Crystal  Symmetry  System  Functional  Remark  Result  measured
Ti4S5O  C2, no. 5  -  r2SCAN  -  volume 17 Å³/atom  -
SrCa2Zn2 intermetallic  Cmmm, no. 65  -  HISS  without LO-TO splitting  highest zone-center phonon 174 cm-1  -
beta-cristobalite-type GeO2  I-42d, no. 122  +1% (001) biaxial strain  PBEsol  -  lowest optical phonon at the zone centre (negative if imaginary) 145.3 cm⁻¹; mean lattice thermal conductivity at 300 K 9.766 W/(m K); lattice thermal conductivity across the c axis at 300 K 11.15 W/(m K); lattice thermal conductivity along the c axis at 300 K 6.994 W/(m K); mean lattice thermal conductivity at 300 K with a single isotope of each element 9.894 W/(m K)  GeO2 (P42/mnm): thermal conductivity = 52.9 W/(m K) (film, 1100 nm, along c, 300 K, time-domain thermoreflectance)
MgYRhCu  F-43m  -  LDA  -  volume 17 Å³/atom  -
beryllium lithium vanadium oxide BeLiVO4  I-4, no. 82  +0.75% (100) biaxial strain  PBEsol  -  energy relative to the unstrained cell 0.461 meV/atom; mean in-plane stress, positive in tension 0.888 GPa  -
CaMgSn intermetallic  P63mc, no. 186  -  PET-OMAD-S (machine-learned potential)  -  volume 26 Å³/atom  CaMgSn (Pnma): volume = 26.68 Å³/atom (diffraction)
HfSe2Br2  C2/m, no. 12  -  RS-DDH  -  calculated band gap 2.2 eV  -
nickel aluminum phosphide NiAlP  F-43m, no. 216  -  r2SCAN  -  density of states within about 0.2 eV of the Fermi level 0.148 states/eV per atom; shear modulus (Hill average) 54.17 GPa; Young's modulus (Hill average) 145.0 GPa; elastic constant C11 185.8 GPa; elastic constant C12 131.7 GPa; elastic constant C44 86.03 GPa  -
titanium germanide TiGe  P63/mmc, no. 194  -  AM05  -  density of states within about 0.2 eV of the Fermi level 0.588 states/eV per atom; mean Fermi velocity 2.938 10⁵ m/s  -
scandium niobium oxide ScNbO4  F-43m, no. 216  using the AlNbO4 cell parameters  vdW-DF3-opt1  -  lowest optical phonon at the zone centre (negative if imaginary) -257.4 cm⁻¹  -
Rb2K3AgO2Te  Pmm2, no. 25  -  r²SCAN+D4  doubtful: it includes the strain energy of another functional's geometry  formation energy -1.1 eV/atom  -
W2Ni intermetallic  Cmmm, no. 65  using the W2Mo cell parameters  r2SCAN  -  density of states within about 0.2 eV of the Fermi level 0.989 states/eV per atom  -
CuYGe  P63mc  -  PET-OMAD-S (machine-learned potential)  -  bulk modulus 90 GPa  -
magnesium yttrium scandium nitride MgY2ScN  P4/mmm, no. 123  -  r2SCAN  -  formation energy -0.9 eV/atom  -
ZrGeO4  Cmmm  at 6 GPa  N12  -  volume 11 Å³/atom  ZrGeO4 (I41/a) at ambient pressure: volume = 10.41 Å³/atom (diffraction)
HgPbF6  R-3  -  PBEsol  -  mean distance to the nearest neighbour 2.115 Å; mean distance from the Pb site to its 6 nearest neighbours 2.091 Å  -